| Formula | Symmetry | Case | Theory | Computed band-gap energy [eV] | lab value |
|---|---|---|---|---|---|
| SrIn2Ag3 | P6/mmm | - | optB88-vdW | 0.00 | - |
| tellurium | Pm-3m, no. 221 | at 1.5 GPa | HSE06 | 0.00 | Te (P3121) at ambient pressure: band gap 0.33 eV |
| SrTiPt | P4/nmm, no. 129 | - | MS0 | 0.00 | - |
| Cu2CoCrO4 | C2/m, no. 12 | - | HISS | 3.35 | - |
| MgTiCuPt | I-4m2, no. 119 | in the MgTiIrPt lattice | HSE06 | 0.00 | - |
| Ba3Ca | P-6m2, no. 187 | - | PBEsol | 0.00 | - |
| AcCuOTe | P4/nmm, no. 129 | biaxial ε∥ = -1%, (001) plane | r2SCAN | 1.54 | - |
| GeSiC2 | P-4m2, no. 115 | - | WC | 1.41 | - |